Simulation summary

Measurements on In2Te3 (sphalerite, F-43m) find a band gap of 1.04 eV. With HSE06+D3(BJ), we obtain for trigonal indium sesquitelluride [P3m1, trigonal] a calculated band gap of 0.00 eV.

Calculations on AgCrTe2 [Cm] with HSE (remark: not the ground state; doubtful: so small a gap may close between the k-points) yield a calculated band gap of 0.08 eV.

With r²SCANh, we obtain for orthorhombic ytterbium diiodide [Pnnm, orthorhombic] ([001]–[100] shear strain: +1.8%) (remark: 4f levels left out) a calculated band gap of 4.71 eV.

Calculations on trigonal HfS₂Se₄Sn₂ [P3m1, trigonal] with rev-vdW-DF2 yield a calculated band gap of 0.42 eV.

With DD-PBE0, we obtain for orthorhombic C₄H₉NO₃ [P2₁2₁2₁, orthorhombic] a calculated band gap of 9.42 eV.

With N12-SX, we obtain for trigonal GeInTe₃ [P3̄1m, trigonal] (-0.5% equibiaxial strain in (0001)) a calculated band gap of 0.98 eV.

With GGA-PBEsol, we obtain for monoclinic Au₂GeHgS₂Te₂ [C2, monoclinic] a calculated band gap of 0.00 eV.

Calculations on tetragonal IrSi₂V₅ [P4̄m2, tetragonal] with HISS+SOC yield a calculated band gap of 0.00 eV.

With evGW0@r²SCAN, we obtain for tetragonal BrCl₅K₂Te [I4mm, tetragonal] (+2.4% axial strain in the [100] direction) a calculated band gap of 4.11 eV.

With MS1, we obtain for rhombohedral CSi₄Sn₃ [R3m, rhombohedral] (pressure: 2 GPa) a calculated band gap of 0.00 eV.

Calculations on rhombohedral Hg₅SSeTe₃ [R3m, rhombohedral] (+1.6% equibiaxial strain in (0001), other strain components zero) with HSE yield a calculated band gap of 0.00 eV.

When NiTe2 (P-3m1) is measured, the band gap is 0 eV (a metal, no gap). Calculations on NiTe2 [R-3m] with r²SCAN+D3(BJ) yield a calculated band gap of 0.00 eV.

Calculations on triclinic C₆H₅ClN₂ [P1̄, triclinic] with rVV10 yield a calculated band gap of 2.17 eV.

Calculations on orthorhombic F₄HgSr [Cmcm, orthorhombic] with HSE yield a calculated band gap of 3.36 eV.

When GeMn3 (phase not stated) is measured, the band gap is 0 eV (a metal, no gap). Calculations on cubic GeMn₃ [Pm3̄m, cubic] (parallel spins) with HSE yield a calculated band gap of 0.00 eV.

With HSE, we obtain for tetragonal GeNi₄Si₃ [P4mm, tetragonal] a calculated band gap of 0.00 eV.

Calculations on monoclinic F₂MnS₆ [C2/m, monoclinic] (FM ordering) with GW (G0W0@r²SCAN) yield a calculated band gap of 3.03 eV.

With vdW-DF-cx, we obtain for trigonal H₆MgSr₂ [P3̄m1, trigonal] (+2% axial strain in the [112̄0] direction) a calculated band gap of 2.62 eV.

Calculations on tetragonal HfPt₂ [I4/mmm, tetragonal] with LAK yield a calculated band gap of 0.00 eV.

With HISS, we obtain for hexagonal AuInNb [P6₃/mmc, hexagonal] (keeping the NbAuAl lattice) a calculated band gap of 0.00 eV.

Calculations on AgTl5 [I4/mcm] with GGA-PBEsol yield a calculated band gap of 0.00 eV.

With HSE, we obtain for monoclinic Hg₈S₆SeTe [Pm, monoclinic] a calculated band gap of 0.24 eV.

Calculations on GaBr2I [C2/m] with HSE06+D3(BJ) yield a calculated band gap of 3.78 eV.

As measured, Ba2BiO6Ta (R-3) has a band gap of 3.2 eV (film, 40 nm, optical absorption). Calculations on orthorhombic Ba₂BiO₆Ta [Pmm2, orthorhombic] (-3% axial strain in the [010] direction) with HSE06@PBE yield a calculated band gap of 2.99 eV.

Calculations on orthorhombic AgAuCd₄Zr₂ [Amm2, orthorhombic] with HSE yield a calculated band gap of 0.00 eV.

Calculations on orthorhombic C₂H₆Br₅SeTa [Cmc2₁, orthorhombic] (pressure: 1 GPa) with HSE06+D3(BJ) yield a calculated band gap of 2.80 eV.

Calculations on tetragonal BaFLaS₂ [P4/nmm, tetragonal] with PBEsol+D3(BJ) yield a calculated band gap of 0.51 eV.

Calculations on LiTiRhSn [F-43m] (on the lattice of LiZrRhSn) with LDA yield a calculated band gap of 0.94 eV.

Calculations on cubic AgPdSn [F4̄3m, cubic] with M06-SX yield a calculated band gap of 0.00 eV.

When Cu3NbSe4 (P-43m) is measured, the band gap is 2.14 eV (powder, optical absorption). Calculations on tetragonal copper niobium selenide [I4̄2m, tetragonal] with r²SCAN yield a calculated band gap of 0.33 eV.

Calculations on trigonal Cu₃LaSb₂ [P3̄m1, trigonal] with HSE yield a calculated band gap of 0.00 eV.

With GGA-PBEsol, we obtain for tetragonal Li₂MgS₄Sn [I4̄2m, tetragonal] a calculated band gap of 2.20 eV.